| Crystal | Space group | Case | Theory | Remark | Result | experiment |
|---|---|---|---|---|---|---|
| CoNi3Si8 | Cmmm | neutral Ni vacancy (site 2 of 2), 24-atom cell, from the pure elements | GGA-PBE | - | formation energy 2.4 eV | - |
| MoSiC$_{2}$ | P$\bar{4}$m2, No. 115 | neutral Si vacancy defect (VSi), supercell size: 32 atoms, reference: pure elements | GGA-PBEsol | - | formation energy 2.2 eV | - |
| GeSi3O8 | Cmmm | neutral O interstitial, 24-atom cell, from the pure elements | AM05 | doubtful: it includes the strain energy of another functional's geometry | formation energy 4.2 eV | - |
| (10$\bar{1}$0) TaMoN$_{2}$ surface | P$\bar{3}$m1, No. 164 | 9.9 Å thin film | GGA-PBEsol | - | work function φ 4.3 eV | - |
| VSe | P63/mmc | - | GGA-PBE | not the ground state | volume per atom 18 Å3/atom | volume = 16.59 Å³/atom (diffraction) |
| ordered MoS$_{1.5}$Se$_{0.5}$ | P2$_{1}$/m, No. 11 | - | r2SCAN+D3(BJ) | - | directional harmonic mean hole mass ⟨1/m$_{h}$*⟩⁻¹ 0.799 m_e | - |
| (010) SnSi$_{5}$ surface | Imm2, No. 44 | 11.9 Å layer with hydrogen surface passivation | GGA-PBEsol | - | centre-to-centre vertical distance between the film's highest and lowest atoms other than hydrogen 10.12 Å; shortest distance between non-H atoms 2.343 Å | - |
| (11$\bar{2}$0) MoSi$_{3}$C$_{4}$ surface | P3m1, No. 156 | 7.7 Å thin film | PET-MAD-S 1.6 (machine-learned potential) | - | surface energy per unit area 2.5 J/m2 | - |
| Pt6GaSn | P4/mmm | Sb substituting for Sn, 1 in 4 | GGA-PBE | - | a-axis length 4.007 Å; lattice parameter c 8.008 Å; average distance from the dopant site to its 12 nearest neighbors 2.870 Å; ΔV/V (per-atom volumes) 0.337 % | - |
| TiBr$_{3}$Cl | C2, No. 5 | - | r²SCAN | doubtful: it includes the strain energy of another functional's geometry | enthalpy of mixing ΔH$_{mix}$ from the C2/c end members TiCl$_{4}$ and TiBr$_{4}$ 2.313 meV/atom | - |
| ordered Ga$_{0.25}$In$_{0.75}$N | P$\bar{4}$3m, No. 215 | Zn at the Ga position (ZnGa), 1 in every 4 substituted | GGA-PBE | - | ΔE$_{sub}$ 2.1 eV | - |
| (100) WMo$_{6}$ surface | C2/m, No. 12 | 9.0 Å thin film | WC | doubtful: it includes the strain energy of another functional's geometry | surface energy per unit area 3.2 J/m2 | - |